Calculated properties

Experiment gives VO (Fm-3m) a volume of 8.74 Å³/atom (diffraction). At the r²SCAN+U+rVV10 level, VO (space group Cmcm) shows an atomic volume of 10 A^3/atom.
At the r²SCAN+rVV10 level, BeCs4P2 (space group C2/m) shows an atomic volume of 36 A^3/atom.